{"compound": "Mg2CrTaN4", "space_group": "P2/m", "system": "-1.5% uniaxial strain along [100]", "method": "DFT-PBEsol", "atomic volume [Å3/atom]": 9.7}
{"compound": "RhBi2", "space_group": "C2/m", "method": "hybrid DFT (HSE06)", "atomic volume [Å3/atom]": 25.2, "experimental value": "RhBi2 (P21/c): volume = 24.14 Å³/atom (diffraction)"}
{"compound": "AgCu8In3", "space_group": "R3m", "method": "PET-OMat-S (machine-learned potential)", "formation energy from the elements [eV per atom]": -0.01}
{"compound": "K2TeI6", "space_group": "R-3", "method": "PET-MAD-S 1.6+D3(BJ) (machine-learned potential)", "second-order elastic constant C44 [GPa]": 5.17, "ν (Hill average)": 0.345}
{"compound": "Te3As4", "space_group": "R-3m", "system": "+3% uniaxial strain along [0001]", "method": "rev-vdW-DF2", "computed band gap [eV]": 0.00}
{"compound": "PdSBr", "space_group": "C2/m", "system": "-1.5% biaxial strain in the (001) plane", "method": "vdW-DF-cx", "energy relative to the unstrained structure [meV/atom]": 2.831, "half-trace of the in-plane stress tensor (compression negative) [GPa]": -1.439}
{"compound": "La5YAs6", "space_group": "C2/m", "method": "DFT-PBEsol", "atomic volume [Å3/atom]": 27.7}
{"compound": "Ca2BiTaO6", "space_group": "Fm-3m", "method": "DFT (r2SCAN)", "formation energy from the elements [eV per atom]": -2.51}